Computed values

crystal & space group & system & method & result & lab value \\
\hline
orthorhombic CsPbCl$_{3}$(1 1 0) & Pnma & - & band alignment in G0W0 (on r2SCAN's bands) & G0W0 ionization potential 6.82 eV; depth of the G0W0 conduction band minimum below the vacuum level at the most stable surface 2.47 eV & CsPbCl3 (Pnma): ionisation energy = 6.8 eV (film, UPS aligned with DFT DOS) \\
VReO6 & C2 & (100) surface & band alignment in G0W0 (on r2SCAN's bands) & G0W0 ionization potential 8.95 eV; depth of the G0W0 conduction band minimum below the vacuum level at the most stable surface 5.71 eV & - \\
TlGaF$_{6}$(0001) & P312 & - & band alignment in G0W0 (on r2SCAN's bands) & G0W0 ionization potential 11.60 eV; depth of the G0W0 conduction band minimum below the vacuum level at the most stable surface 5.67 eV & - \\
sulvanite-type Cu$_{3}$TaTe$_{4}$(1 1 0) & - & - & band alignment in G0W0 (on r2SCAN's bands) & G0W0 ionization potential 5.02 eV; electron affinity χ at the G_0W_0 level 3.29 eV & - \\